{"compound": "Ge5Si2Sn3", "space_group": "No. 160", "system": "+1.6% uniaxial deformation along [0001], cell otherwise fixed", "method": "revPBE+D3(BJ)", "density of electronic states g(E) within roughly 0.2 eV on either side of the Fermi level [states/eV per atom]": 0.067}
{"compound": "A-type La2O3", "system": "+1.5% uniaxial deformation along [1-100]", "method": "DFT (PBEsol)", "E(ε) − E(0) [meV per atom]": 0.956, "tension-positive uniaxial stress [GPa]": 1.342}
{"compound": "PtSiTi", "space_group": "No. 62", "system": "biaxially strained by +1.2% in the (100) plane", "method": "DFT (PBE)", "calculated band-gap energy [eV]": 0.0}
{"compound": "BiCd3P", "space_group": "No. 25", "method": "DFT (PBE)", "remark": "doubtful: it includes the strain energy of another functional's geometry", "formation enthalpy [eV per atom]": 0.1}
{"compound": "As2Ga2InN", "space_group": "No. 156", "method": "DFT (PBE)", "density of electronic states g(E) within roughly 0.2 eV on either side of the Fermi level [states/eV per atom]": 0.129}
{"compound": "MgO2Zn", "space_group": "No. 160", "system": "(0001) biaxial strain, ε∥ = +3%, ε⊥ = 0", "method": "DFT (PBE)", "E(ε) − E(0) [meV per atom]": 18.68, "average in-plane normal stress (+ tensile, − compressive) [GPa]": 7.850}
{"compound": "Pb4SSe4Sn", "space_group": "No. 107", "method": "rev-vdW-DF2", "theoretical density [g/cm^3]": 7.573, "average nearest-neighbor distance ⟨dNN⟩ [angstrom]": 3.017, "a [angstrom]": 4.316, "c-axis length [angstrom]": 30.50, "average Sn-site bond length (2 nearest neighbors) [angstrom]": 3.016}
{"compound": "Ag3AuI4", "space_group": "No. 156", "system": "biaxially strained by -1.5% in the (0001) plane", "method": "PET-OMAD-S+D3(BJ) (machine-learned potential)", "E(ε) − E(0) [meV per atom]": 2.563, "average in-plane normal stress (+ tensile, − compressive) [GPa]": -0.993}
{"compound": "Li2VCrO4", "space_group": "C2/m", "system": "-3% uniaxial strain along [001]", "method": "DFT (PBE)", "maximum local spin moment [Bohr magnetons]": 2.521, "E(ε) − E(0) [meV per atom]": 5.813, "tension-positive uniaxial stress [GPa]": -6.719}
{"compound": "Al2N4ScY", "space_group": "No. 166", "method": "PET-OMAD-S (machine-learned potential)", "formation enthalpy [eV per atom]": -1.5}
{"compound": "Mo3S4Se2", "system": "2D sheet", "method": "DFT (LDA)", "remark": "without LO-TO splitting", "top zone-centre optical mode [1/cm]": 458}
{"compound": "W", "space_group": "Im-3m", "system": "+0.75% biaxial strain in the (110) plane", "measured": "unstrained W (Im-3m): volume = 15.85 Å³/atom (diffraction)", "method": "DFT (PBE)", "average volume per atom [Å^3/atom]": 16}